Simulation summary

monoclinic Ga3Al2N4P (No. 8) (+2% biaxial strain in the (010) plane, other dimensions held) was studied in r2SCAN meta-GGA (remark: without LO-TO splitting), where its highest Γ-point phonon frequency equals 657 cm⁻¹.
Within r2SCAN meta-GGA, hexagonal FrLuSe2 (No. 194) is found to have a mean atomic volume of 32.0 Å^3/atom.
cubic ordered Mg0.75Cd0.25Te (No. 215) was studied in WC, where its calculated minimum direct band gap equals 1.903 eV. Experimentally, Mg0.75Cd0.25Te (alloy, F-43m) has a band gap of 2.8 eV (film).
Within GAM, rhombohedral Y2PdTe (No. 166) is found to have a formation energy of -0.58 eV atom⁻¹.
Within r2SCAN meta-GGA, orthorhombic ordered In0.2Ga0.8N (No. 44) (remark: without LO-TO splitting) is found to have a highest Γ-point phonon frequency of 690 cm⁻¹.
orthorhombic Zr4RuCu (No. 65) was studied in HSE06 hybrid DFT (remark: without LO-TO splitting), where its highest Γ-point phonon frequency equals 236 cm⁻¹.
Within HSE06 hybrid DFT, orthorhombic VPd3Au2 (No. 65) (on the lattice of TiPd3Au2) (remark: doubtful: the cell isn't fully relaxed) is found to have a net spin moment of 0.45 Bohr magnetons per atom.
Within DFT (PBEsol), MgSiPSb (Cc) is found to have a mean atomic volume of 24.8 Å^3/atom.
Within DFT (PBEsol), tetragonal ordered Hf0.5Zr2.5As4 (No. 82) is found to have a formation energy of -0.98 eV atom⁻¹.
hexagonal Ti3ZnO (No. 194) was studied in DFT-LDA, where its formation energy equals -1.30 eV atom⁻¹.
Within r2SCAN+rVV10, Mn3SnN antiperovskite is found to have a net spin moment of 2.07 Bohr magnetons per atom. As measured, it has a saturation moment per atom of 0.396 μB (perovskite, ferromagnetic, per Mn atom).
tetragonal TiTa2Mn (No. 123) was studied in HISS+SOC, where its lowest zone-center optical phonon frequency (negative if imaginary) equals 116.2 cm⁻¹.
Within DFT (PBEsol), tetragonal Rb2SeI4 (No. 139) is found to have a lowest zone-center optical phonon frequency (negative if imaginary) of 20.84 cm⁻¹, an ε_∞ (isotropic average) of 4.280 and a directionally averaged long-wavelength refractive index of 2.069.
tetragonal ordered Cs0.25K0.75H (No. 139) (+0.8% biaxial strain in the (001) plane) was studied in PET-OMat-S+D3(BJ) (machine-learned potential), where its mean atomic volume equals 24.9 Å^3/atom.
Within r2SCAN meta-GGA, monoclinic ScSbSe3 (No. 11) (remark: without LO-TO splitting) is found to have a highest Γ-point phonon frequency of 283 cm⁻¹.
tetragonal Ir3In2Al (No. 123) (+3.6% biaxial strain in the (001) plane, other dimensions held) was studied in r2SCAN meta-GGA, where its nearest-neighbor distance averaged over all atoms equals 2.756 Å, its shortest Al–neighbor distance in the first coordination shell equals 2.659 Å and its longest Al–neighbour distance in the first coordination sphere equals 2.659 Å.
Within SevenNet-0 (machine-learned potential), Ga2CO (I-42d) is found to have a mean atomic volume of 12.5 Å^3/atom.
orthorhombic LaHgS2 (No. 51) was studied in r2SCAN meta-GGA, where its formation energy equals -1.26 eV atom⁻¹.
cubic CaMgTl2 (No. 225) was studied in MS2 (remark: doubtful: it includes the strain energy of another functional's geometry), where its formation energy equals -0.35 eV atom⁻¹.
moganite (silicon(IV) oxide) (+1.5% biaxial strain in the (010) plane, other dimensions held) was studied in DFT (PBEsol), where its calculated bandgap energy equals 5.61 eV. Experiment gives unstrained SiO2 (amorphous, fused silica) a band gap of 8.7 eV.
Within HSE12s, monoclinic In8SnPb (No. 12) (-2.4% biaxial strain in the (010) plane, other dimensions held) is found to have a calculated bandgap energy of 0.00 eV.
Within r2SCAN meta-GGA, tetragonal BeCN2 (No. 119) (at 2.5 GPa) (remark: without LO-TO splitting) is found to have a highest Γ-point phonon frequency of 2201 cm⁻¹.
rhombohedral CGeSi3 (No. 160) was studied in r2SCAN meta-GGA (remark: without LO-TO splitting), where its highest Γ-point phonon frequency equals 748 cm⁻¹.
Within r2SCAN meta-GGA, orthorhombic ordered Mg0.75Zn0.25O (No. 25) (+3% biaxial strain in the (001) plane) is found to have a strain-induced change in total energy of 10.38 meV atom⁻¹ and an average in-plane stress (tensile positive) of 5.126 GPa.